Computed values

| Formula | Space group | Method | Remark | Result | measured |
|---|---|---|---|---|---|
| zirconium niobium oxide ZrNb$_3$O$_6$ | R$\bar{3}$, No. 148 | r²SCAN | - | highest phonon frequency ω$_{max}$ 789 1/cm; mean vibrational frequency 360 1/cm; Debye temperature from the mean phonon frequency 690 K; maximum phonon gap 16 1/cm; energy of zero-point lattice vibrations 66.9 meV per atom; constant-volume specific heat capacity at 298 K 0.411 kJ/(kg K) | - |
| aluminum vanadium oxide AlV$_3$O$_9$ | C2/c, No. 15 | r²SCAN | - | highest phonon frequency ω$_{max}$ 1067 1/cm; highest longitudinal-optic mode frequency at the Brillouin zone centre 1067 1/cm; mean vibrational frequency 432 1/cm; Debye temperature from the mean phonon frequency 829 K; maximum phonon gap 104 1/cm; energy of zero-point lattice vibrations 80.4 meV per atom | - |
| rubidium lanthanum selenide RbLaSe$_2$ | R$\bar{3}$m, No. 166 | r2SCAN+rVV10 | - | highest phonon frequency ω$_{max}$ 198 1/cm; highest longitudinal-optic mode frequency at the Brillouin zone centre 198 1/cm; mean vibrational frequency 106 1/cm; Debye temperature from the mean phonon frequency 204 K; maximum phonon gap 0 1/cm; energy of zero-point lattice vibrations 19.8 meV per atom | - |
| MnB | Cmcm | r²SCAN | - | highest phonon frequency ω$_{max}$ 773 1/cm; mean vibrational frequency 429 1/cm; Debye temperature from the mean phonon frequency 823 K; maximum phonon gap 144 1/cm; energy of zero-point lattice vibrations 79.8 meV per atom; constant-volume specific heat capacity at 298 K 0.531 kJ/(kg K) | MnB (Pnma): Debye temperature = 356 K (calorimetric, low-temperature specific heat) |
| Sc$_4$SeS$_2$ | R$\bar{3}$m, No. 166 | r²SCAN | - | highest phonon frequency ω$_{max}$ 346 1/cm; mean vibrational frequency 212 1/cm; Debye temperature from the mean phonon frequency 406 K; maximum phonon gap 81 1/cm; energy of zero-point lattice vibrations 39.4 meV per atom; constant-volume specific heat capacity at 298 K 0.491 kJ/(kg K) | - |
| palladium gold fluoride PdAuF$_4$ | C2/c, No. 15 | r²SCAN | has imaginary modes; may be too low, without LO-TO splitting | highest phonon frequency ω$_{max}$ 522 1/cm | - |
| potassium fluoride | Pm$\bar{3}$m, No. 221 | r²SCAN | - | highest phonon frequency ω$_{max}$ 323 1/cm; highest longitudinal-optic mode frequency at the Brillouin zone centre 323 1/cm; mean vibrational frequency 165 1/cm; Debye temperature from the mean phonon frequency 316 K; maximum phonon gap 0 1/cm; energy of zero-point lattice vibrations 30.6 meV per atom | KF (Fm-3m): Debye temperature = 336 K (from elastic constants at 4.2 K); KF (cubic, Fm-3m): zone-centre LO phonon = 326 cm⁻¹ |
| intermetallic BaSrAuBi | F$\bar{4}$3m, No. 216 | r2SCAN+rVV10 | - | highest phonon frequency ω$_{max}$ 130 1/cm; highest longitudinal-optic mode frequency at the Brillouin zone centre 115 1/cm; mean vibrational frequency 68 1/cm; Debye temperature from the mean phonon frequency 130 K; maximum phonon gap 0 1/cm; energy of zero-point lattice vibrations 12.6 meV per atom | - |
| cesium lead chloride Cs$_4$PbCl$_6$ | R$\bar{3}$c, No. 167 | r2SCAN+rVV10 | - | highest phonon frequency ω$_{max}$ 201 1/cm; mean vibrational frequency 91 1/cm; Debye temperature from the mean phonon frequency 175 K; maximum phonon gap 10 1/cm; energy of zero-point lattice vibrations 17.0 meV per atom; constant-volume specific heat capacity at 298 K 0.283 kJ/(kg K) | - |
| cobalt chromium fluoride CoCrF$_6$ | P$\bar{1}$, No. 2 | r2SCAN+U | - | highest phonon frequency ω$_{max}$ 628 1/cm; highest longitudinal-optic mode frequency at the Brillouin zone centre 625 1/cm; mean vibrational frequency 313 1/cm; Debye temperature from the mean phonon frequency 601 K; maximum phonon gap 0 1/cm; energy of zero-point lattice vibrations 58.3 meV per atom | - |
| magnesium chromium sulfide MgCr$_5$S$_8$ | I$\bar{4}$m2, No. 119 | r²SCAN | may be too low, without LO-TO splitting | highest phonon frequency ω$_{max}$ 414 1/cm | - |
| Ti3Cu3O | Fd-3m | r²SCAN | - | highest phonon frequency ω$_{max}$ 509 1/cm; mean vibrational frequency 233 1/cm; Debye temperature from the mean phonon frequency 446 K; maximum phonon gap 141 1/cm; energy of zero-point lattice vibrations 43.3 meV per atom; constant-volume specific heat capacity at 298 K 0.442 kJ/(kg K) | - |
| cobalt titanium fluoride CoTiF$_6$ | R$\bar{3}$, No. 148 | r2SCAN+U | - | highest phonon frequency ω$_{max}$ 713 1/cm; highest longitudinal-optic mode frequency at the Brillouin zone centre 713 1/cm; mean vibrational frequency 296 1/cm; Debye temperature from the mean phonon frequency 568 K; maximum phonon gap 87 1/cm; energy of zero-point lattice vibrations 55.1 meV per atom | - |
| L10 PdZn | - | r²SCAN | - | highest phonon frequency ω$_{max}$ 228 1/cm; mean vibrational frequency 146 1/cm; Debye temperature from the mean phonon frequency 280 K; maximum phonon gap 0 1/cm; energy of zero-point lattice vibrations 27.1 meV per atom; constant-volume specific heat capacity at 298 K 0.278 kJ/(kg K) | - |
| AgCuHgGeSe$_4$ | I$\bar{4}$, No. 82 | r2SCAN+rVV10 | may be too low, without LO-TO splitting | highest phonon frequency ω$_{max}$ 272 1/cm | - |
| spinel HgAl$_2$S$_4$ | - | r²SCAN | - | highest phonon frequency ω$_{max}$ 454 1/cm; highest longitudinal-optic mode frequency at the Brillouin zone centre 453 1/cm; mean vibrational frequency 240 1/cm; Debye temperature from the mean phonon frequency 461 K; maximum phonon gap 0 1/cm; energy of zero-point lattice vibrations 44.7 meV per atom | - |
| TaCoSr2O6 | Fm-3m, no. 225 | r2SCAN+U | - | highest phonon frequency ω$_{max}$ 866 1/cm; mean vibrational frequency 344 1/cm; Debye temperature from the mean phonon frequency 660 K; maximum phonon gap 102 1/cm; energy of zero-point lattice vibrations 64.0 meV per atom; constant-volume specific heat capacity at 298 K 0.379 kJ/(kg K) | - |
| Na$_3$Co(NO$_2$)$_6$ | R$\bar{3}$, No. 148 | r2SCAN+U | - | highest phonon frequency ω$_{max}$ 1545 1/cm; highest longitudinal-optic mode frequency at the Brillouin zone centre 1545 1/cm; mean vibrational frequency 517 1/cm; Debye temperature from the mean phonon frequency 992 K; maximum phonon gap 476 1/cm; energy of zero-point lattice vibrations 96.1 meV per atom | - |
| magnesium tetraborate | Cmcm, No. 63 | r²SCAN | - | highest phonon frequency ω$_{max}$ 1359 1/cm; highest longitudinal-optic mode frequency at the Brillouin zone centre 1359 1/cm; mean vibrational frequency 670 1/cm; Debye temperature from the mean phonon frequency 1285 K; maximum phonon gap 0 1/cm; energy of zero-point lattice vibrations 124.6 meV per atom | - |
| potassium sodium telluride KNaTe | Pnma, No. 62 | r2SCAN+rVV10 | - | highest phonon frequency ω$_{max}$ 191 1/cm; highest longitudinal-optic mode frequency at the Brillouin zone centre 191 1/cm; mean vibrational frequency 110 1/cm; Debye temperature from the mean phonon frequency 211 K; maximum phonon gap 12 1/cm; energy of zero-point lattice vibrations 20.4 meV per atom | - |
| Co5MnSe8 | F-43m | r²SCAN | - | highest phonon frequency ω$_{max}$ 291 1/cm; highest longitudinal-optic mode frequency at the Brillouin zone centre 289 1/cm; mean vibrational frequency 194 1/cm; Debye temperature from the mean phonon frequency 372 K; maximum phonon gap 11 1/cm; energy of zero-point lattice vibrations 36.1 meV per atom | - |
| rubidium potassium mercury antimonide Rb$_2$K$_2$HgSb$_2$ | R$\bar{3}$m, No. 166 | r2SCAN+rVV10 | - | highest phonon frequency ω$_{max}$ 201 1/cm; highest longitudinal-optic mode frequency at the Brillouin zone centre 201 1/cm; mean vibrational frequency 78 1/cm; Debye temperature from the mean phonon frequency 149 K; maximum phonon gap 31 1/cm; energy of zero-point lattice vibrations 14.5 meV per atom | - |
| CuMnAsS$_4$ | Imma, No. 74 | r²SCAN | - | highest phonon frequency ω$_{max}$ 361 1/cm; mean vibrational frequency 198 1/cm; Debye temperature from the mean phonon frequency 379 K; maximum phonon gap 0 1/cm; energy of zero-point lattice vibrations 36.8 meV per atom; constant-volume specific heat capacity at 298 K 0.498 kJ/(kg K) | - |
| MnGa4O8 | C2/m | r2SCAN+U | - | highest phonon frequency ω$_{max}$ 813 1/cm; mean vibrational frequency 404 1/cm; Debye temperature from the mean phonon frequency 775 K; maximum phonon gap 0 1/cm; energy of zero-point lattice vibrations 75.1 meV per atom; constant-volume specific heat capacity at 298 K 0.506 kJ/(kg K) | - |